Simulation summary

TiAgInSn in Pmmm was studied in GGA-PBEsol, where its B_0 equals 98 GPa.
BSiPN4 in R3 was studied in optPBE-vdW, where its B_0 equals 205 GPa.
Y3IrCu2Al3 in P-62m was studied in PET-OMat-S (machine-learned potential), where its B_0 equals 86 GPa.
Within r²SCAN, body-centered cubic V is found to have a B_0 of 194 GPa. Measurements on V (Im-3m) find a bulk modulus of 155 GPa (bcc).
MgBi2Te4 in R-3m was studied in HSE06+D3(BJ), where its B_0 equals 45 GPa.
Hf2ZrTi6CN2 in Cm was studied in GGA-PBEsol, where its B_0 equals 148 GPa.
Within HSE, InGaNBi in P3m1 is found to have a B_0 of 36 GPa.
NbTiMo4 in Cmmm was studied in SevenNet-l3i5 (machine-learned potential), where its B_0 equals 211 GPa.
Within PET-OMat-S+D3(BJ) (machine-learned potential), SiTeS in Ima2 is found to have a B_0 of 15 GPa.
VWN2 in P-62m was studied in r²SCAN, where its B_0 equals 382 GPa.
Within GGA-PBEsol, Ca2ScTaO6 in P4/mmm is found to have a B_0 of 167 GPa.
Within SevenNet-l3i5+D3(BJ) (machine-learned potential), SbScS2Te in Cm is found to have a B_0 of 40 GPa.
Within GGA-PBEsol, Hf5Pd in P4/mmm is found to have a B_0 of 123 GPa.
Ru6Zn4SiGe in C2/m was studied in HSE, where its B_0 equals 213 GPa.
Within BLYP, SnSi6C in P-42m is found to have a B_0 of 77 GPa.
Within r²SCAN, In2Se5 in I4/m is found to have a B_0 of 23 GPa.
B2 CoGa in Pm-3m (P = 3 GPa) was studied in PET-OMAD-S (machine-learned potential), where its B_0 equals 196 GPa.
Within PET-OMat-S (machine-learned potential), Al7P3As2Sb2 in R3m is found to have a B_0 of 64 GPa.
Cu2Ga2SeS3 in C2 was studied in GGA-PBEsol, where its B_0 equals 83 GPa.
Within GGA-PBEsol, LaZrC in Pmmn is found to have a B_0 of 50 GPa.
Be in P6_3/mmc was studied in r²SCAN, where its B_0 equals 125 GPa. In experiments on it, the bulk modulus is 109.9 GPa (hexagonal close-packed (alpha), 300 K, synchrotron x-ray diffraction in diamond anvil cell).
Y3PtZn2 in P-3m1 was studied in GGA-PBEsol, where its B_0 equals 85 GPa.
Within GGA-PBEsol, Nb2CuAl in I4/mmm is found to have a B_0 of 166 GPa.
Within PET-MAD-S 1.6 (machine-learned potential), Nb3TiCN2 in Imm2 is found to have a B_0 of 235 GPa.
NiCu3Ag2 in P-3m1 was studied in EAM (force field), where its B_0 equals 115 GPa.
Within PET-OMat-S+D3(BJ) (machine-learned potential), AgLi2LaP2 in P-3m1 is found to have a B_0 of 73 GPa.
Within GGA-PBEsol, Zn2Ge2PAs3 in C2 is found to have a B_0 of 72 GPa.
WC-type RuB was studied in PET-OMAD-S (machine-learned potential), where its B_0 equals 303 GPa. In experiments on RuB (P-6m2), the bulk modulus is 261 GPa (powder).
Within PET-OMat-S (machine-learned potential), half-Heusler HfRhBi is found to have a B_0 of 127 GPa.
CsVCl6 in F-43m was studied in MACE-MPA-0 (machine-learned potential), where its B_0 equals 2 GPa.
Within HSE06+D3(BJ), Zr4Se3S5 in Cm is found to have a B_0 of 44 GPa.
Within GGA-PBEsol, CaMgTl2 in Fm-3m is found to have a B_0 of 40 GPa.